BeCo2V3N in Fd-3m
functional: a learned potential, Reuss's bound at 300 K, on a structure that the potential relaxed and DFT didn't
MLFF Reuss bound on the bulk modulus at T = 300 K: 214.7 GPa

Co2MnLu in Fm-3m
functional: a learned potential, Reuss's bound at 300 K, on a structure that the potential relaxed and DFT didn't
MLFF Reuss bound on the bulk modulus at T = 300 K: 100.7 GPa

behierite (tantalum borate)
functional: a learned potential, Reuss's bound at 300 K, on a structure that the potential relaxed and DFT didn't
MLFF Reuss bound on the bulk modulus at T = 300 K: 294.2 GPa

CdCaCs2F6 in Fm-3m
functional: a learned potential, Reuss's bound at 300 K, on a structure that the potential relaxed and DFT didn't
MLFF Reuss bound on the bulk modulus at T = 300 K: 58.3 GPa

Co5Be3GeSi in R3m
functional: a learned potential, Reuss's bound at 300 K, on a structure that the potential relaxed and DFT didn't
MLFF Reuss bound on the bulk modulus at T = 300 K: 201.1 GPa

Ti2OH in R-3m
functional: a learned potential, Reuss's bound at 300 K, on a structure that the potential relaxed and DFT didn't
MLFF Reuss bound on the bulk modulus at T = 300 K: 185.7 GPa

Cu3Ca2O5 in Cmmm
functional: a learned potential, Reuss's bound at 300 K, on a structure that the potential relaxed and DFT didn't
MLFF Reuss bound on the bulk modulus at T = 300 K: 108.1 GPa

AgCsSe in Cmcm
functional: a learned potential, Reuss's bound at 300 K, on a structure that the potential relaxed and DFT didn't
MLFF Reuss bound on the bulk modulus at T = 300 K: 15.1 GPa

WMg3O6 in Pc
functional: a learned potential, Reuss's bound at 300 K, on a structure that the potential relaxed and DFT didn't
MLFF Reuss bound on the bulk modulus at T = 300 K: 152.0 GPa

SnSc2S5 in C2/m
functional: a learned potential, Reuss's bound at 300 K, on a structure that the potential relaxed and DFT didn't
MLFF Reuss bound on the bulk modulus at T = 300 K: 41.1 GPa

ZnHg2Cu4 in R-3
functional: a learned potential, Reuss's bound at 300 K, on a structure that the potential relaxed and DFT didn't
MLFF Reuss bound on the bulk modulus at T = 300 K: 96.8 GPa

vanadium disilicide in P6_222
functional: a learned potential, Reuss's bound at 300 K, on a structure that the potential relaxed and DFT didn't
MLFF Reuss bound on the bulk modulus at T = 300 K: 170.2 GPa
observed: bulk modulus = 167.2 GPa (single crystal, Hill average of measured single-crystal elastic constants)